Calculated properties

At the PET-OMAD-S (machine-learned potential) level, Al₃AgAs₂Te₂ (P4̄m2, #115) (+0.8% biaxial strain parallel to (100)) shows a volume of 26.5 Å³/atom.
According to PBEsol, RbK₂OBr (P4/mmm, #123) has a volume of 29.3 Å³/atom.
According to AM05, tetragonal WO₃ (P4/ncc, #130) has a volume of 13.4 Å³/atom. Experimentally, it has a volume of 13.74 Å³/atom (diffraction).
According to MACE-MPA-0 (machine-learned potential), Y4Si3Ge (Cm) has a volume of 22.1 Å³/atom.
At the PBEsol level, Cs₂SiS₃ (C2/m, #12) (uniaxial [010] strain of -0.75%) shows a volume of 32.2 Å³/atom.
At the GFN1-xTB (tight binding) level, SnGe₄Si (P3m1, #156) shows a volume of 25.1 Å³/atom.
According to HISS, In₂Y₂Se (C2/m, #12) has a volume of 25.8 Å³/atom.
At the r²SCAN+rVV10 level, CuMnAu₄ (P2/m, #10) shows a volume of 15.9 Å³/atom.